DFT results

When rhombohedral SrIn3 (space group No. 166) is calculated with PBEsol, the lowest optical phonon at the zone centre (negative if imaginary) is 55.30 cm⁻¹.

When monoclinic AgBSe2 (space group No. 12) is calculated with r²SCAN+SOC, the density of states within about 0.4 eV of the Fermi level is 0.290 states/eV per atom.

We ran r2SCAN on Ga3Al2P2Bi3 (space group R3m) and found that its volume is 26.9 Å³ per atom.

When trigonal Ta3MoAl2C2 (space group No. 156) is calculated with HSE06, the density of states within about 0.2 eV of the Fermi level is 0.289 states/eV per atom.

We ran PBEsol on tetragonal Sr2Ag2SeTeF2 (space group No. 99) (remark: without LO-TO splitting) and found that its top optical phonon is 268 cm⁻¹.

We ran PET-MAD-S 1.6 (machine-learned potential) on cubic ordered TaW0.5Mo0.5 (space group No. 225) and found that its lowest optical phonon at the zone centre (negative if imaginary) is 133.5 cm⁻¹.

We ran GAM on tetragonal Au2CdGeTe4 (space group No. 82) and found that its density of states within about 0.4 eV of the Fermi level is 0.233 states/eV per atom.

We ran r²SCAN+SOC on AuAlTe2 (space group I-42d) and found that its calculated smallest direct gap is 0.594 eV.

We ran PBEsol on rhombohedral Rb2Na2HgAs2 (space group No. 166) (remark: doubtful) and found that its static permittivity is 9.1.

We ran LDA on tetragonal ordered Mg0.5Cd0.25Zn0.25S (space group No. 111) and found that its mean electron mass is 0.20 electron masses.

We ran PET-OMAD-S (machine-learned potential) on Zr2MoC2N (space group P-3m1) (remark: without LO-TO splitting) and found that its top optical phonon is 648 cm⁻¹.

When palmierite-type Ba3Nb2O8 (under biaxial strain of -3% in the (10-10) plane) is calculated with DSH, the calculated smallest direct gap is 7.746 eV.

When orthorhombic W2NiPt (space group No. 47) is calculated with HSE06, the volume is 14.2 Å³ per atom.

When tetragonal silver cadmium iodide (Ag2CdI4) (space group No. 121) (+2.4% biaxial strain in (100), no Poisson relaxation) is calculated with PBEsol (remark: without LO-TO splitting), the top optical phonon is 139 cm⁻¹.

When akimotoite (magnesium metasilicate) (space group No. 148) (+4.5% [0001] uniaxial strain) is calculated with rigid-ion Morse (force field), the volume is 9.6 Å³ per atom. Measurements on unstrained MgSiO3 (R-3) find a volume of 8.75 Å³/atom (diffraction).

When monoclinic LiAgIn2Se2S2 (space group No. 5) is calculated with MACE-MPA-0+D3(BJ) (machine-learned potential), the transverse speed of sound in a polycrystal is 1.679 km/s and the elastic Debye temperature is 193.0 K.

When BeH2 (space group I-42d) (-2.4% uniaxial strain along [100]) is calculated with r2SCAN, the calculated smallest direct gap is 6.307 eV.

We ran LDA on tetragonal silver gallium telluride (AgGaTe2) (space group No. 122) (remark: doubtful: the gap is so narrow that the bands may be crossed or inverted) and found that its calculated band gap is 0.13 eV. In the lab, it shows a band gap of 1.32 eV.

When rhombohedral Y2SbSe (space group No. 166) is calculated with PBEsol, the lowest optical phonon at the zone centre (negative if imaginary) is 125.4 cm⁻¹.

We ran PET-MAD-S 1.6 (machine-learned potential) on hexagonal Ti2CSi (space group No. 194) (+1.5% biaxial strain in (0001), no Poisson relaxation) and found that its energy relative to the unstrained cell is 5.698 meV/atom and its mean in-plane stress, positive in tension is 4.647 GPa.

We ran r²SCAN+D3(BJ) on trigonal HfZrTiS6 (space group No. 156) and found that its volume is 21.4 Å³ per atom.

We ran PET-MAD-S 1.6 (machine-learned potential) on Cd5S3Se2 (space group R-3m) and found that its energy of formation is -0.71 eV per atom.

We ran LDA on monoclinic ordered Zn0.5Hg0.5Se (space group No. 8) and found that its highest zone-centre vibration of the computed cell is 227.1 cm⁻¹.

When trigonal AgSnGaF6 (space group No. 143) is calculated with r2SCAN, the volume is 13.7 Å³ per atom.

When monoclinic Na3YP2O8 (space group No. 12) is calculated with SevenNet-0+D3(BJ) (machine-learned potential), the volume is 12.4 Å³ per atom.

We ran optB88-vdW on monoclinic indium antimonate (InSbO4) (space group No. 12) and found that its calculated band gap is 0.91 eV.

When SnGe5Si2 (space group R3m) is calculated with r2SCAN, the lowest optical phonon at the zone centre (negative if imaginary) is 51.76 cm⁻¹.

When TiVSi (space group P4/nmm) is calculated with PBEsol (remark: doubtful: the cell is unstable against strain in DFT), the elastic constant C11 is 191.7 GPa, the elastic constant C12 is 212.6 GPa, the elastic constant C13 is 90.09 GPa, the elastic constant C33 is 371.5 GPa and the elastic constant C44 is 99.74 GPa.

We ran SOGGA on tetragonal SrSnN2 (space group No. 122) (remark: doubtful) and found that its mean electronic relative permittivity is 6.654 and its long-wavelength refractive index (mean over directions) is 2.579.

When tetragonal TiNbZn2 (space group No. 123) is calculated with rev-vdW-DF2, the density of states within about 0.2 eV of the Fermi level is 0.702 states/eV per atom and the mean Fermi velocity is 3.768 10⁵ m/s.

We ran r2SCAN on monoclinic ordered Hf0.5Zr0.5V5 (space group No. 12) (under biaxial strain of +0.8% in the (001) plane) (remark: without LO-TO splitting) and found that its top optical phonon is 271 cm⁻¹.

We ran PBEsol on monoclinic TlSbF4 (space group No. 5) (remark: without LO-TO splitting) and found that its top optical phonon is 473 cm⁻¹.